Calculated properties

chalcopyrite zinc germanium phosphide (110) (space group I-42d, tetragonal), 7.8 Å thick by PBE+D3 => ionization potential 5.30 eV
AuCuSn2 (space group P3m1), In substituting for Sn (site 1 of 6), 16.7% In by r2SCAN => average DOS within approximately ±0.4 eV of the Fermi level 0.324 states/eV per atom
Na2H6SnO6 (space group R-3), sheet, 2 layers by LDA => ionization potential 5.99 eV
NbV (010) (space group Cmmm, orthorhombic), 18.6 Å thick by PBE => work function Φ 4.52 eV
hafnium titanate (space group Pmc2_1, orthorhombic) by WC => volume 17.8 Å³/atom
Cs2TiPCl (11-20) (space group P-6m2, hexagonal), 4.3 Å thick by PBEsol => mean nearest-neighbor separation 2.922 Å, film thickness t from the outermost nuclear positions 2.415 Å, minimum interatomic distance 2.321 Å
RuCo2NiSi8 (space group Cm, monoclinic) by PBE => enthalpy of formation -0.37 eV per atom
Mg3Zn2O5 (space group C2/m, monoclinic) by PBEsol => lowest zone-center optical phonon frequency (negative if imaginary) 135.2 cm-1
GaAl5N3As3 (space group P3m1, trigonal), Al-site Hg (HgAl) (site 5 of 5), 5% Hg doping by LDA => average DOS within approximately ±0.4 eV of the Fermi level 0.094 states/eV per atom
CsKAgSbCl6 (space group F-43m, cubic) by PW91 => me* 0.35 m₀
BaTaO3 (space group Pm-3m) by PBE => average DOS within approximately ±0.4 eV of the Fermi level 0.235 states/eV per atom
SrCa2MgPb2 (100) (space group Pmn2_1, orthorhombic), 5.1 Å thick by PBE => E_surf 0.46 J/m²
Li4TaBiNb2O12 (space group R3) by PBEsol => volume 10.7 Å³/atom
CdTeMoO6 (space group P-421m), sheet, 1 layer by r2SCAN+D3(BJ) => me* 1.06 m₀
1T-NbS2 (space group P-3m1), under +1% of biaxial strain in the (0001) plane by PBE+D3(BJ) => cell parameter a 3.350 Å, cell length c 5.700 Å; vs experiment: NbS2 (P-3m1): a = 3.42, c = 5.938 Å (film, 293 K, synchrotron powder XRD)
pseudobrookite magnesium dititanate (001), 15.0 Å thick by PBE => electron affinity (EA) 3.93 eV
TaWSi4 (010) (space group Cmmm, orthorhombic), 8.0 Å thick by PBEsol => average DOS within approximately ±0.2 eV of the Fermi level 0.392 states/eV per atom
L12 PtFe3 (space group Pm-3m), (111) surface, 8.6 Å film by LDA (remark: doubtful: it includes the strain energy of another functional's geometry) => E_surf 2.48 J/m²
MoNi, (110) thin film, ~11 Å slab cut parallel to the {100} planes of the cubic parent structure by r2SCAN => work function Φ 4.27 eV
TiMoS3Se (space group P3m1, trigonal), neutral Se-on-S antisite defect (SeS) (site 2 of 3), 24-atom supercell, elemental reference states by PET-OMAD-S (machine-learned potential) (remark: doubtful: it includes the strain energy of another functional's geometry) => formation energy 0.25 eV
MgO (space group Fm-3m), (001) surface, 17.0 Å film by PBE => ionization potential 5.22 eV; vs experiment: MgO (Fm-3m): ionisation energy = 6.7 eV (MIES)
Sr2RuNbO6 (space group I4/m, tetragonal) by PBEsol => enthalpy of formation -2.52 eV per atom
rock-salt niobium carbide (001) (space group Fm-3m, cubic), 17.9 Å thick by PW91 (remark: doubtful: it includes the strain energy of another functional's geometry) => E_surf 1.41 J/m²; vs experiment: NbC (Fm-3m): mean surface energy = 2.35 J/m²
BaAu2PbO4 (space group C2/m, monoclinic) by PBE => minimum interatomic distance 1.997 Å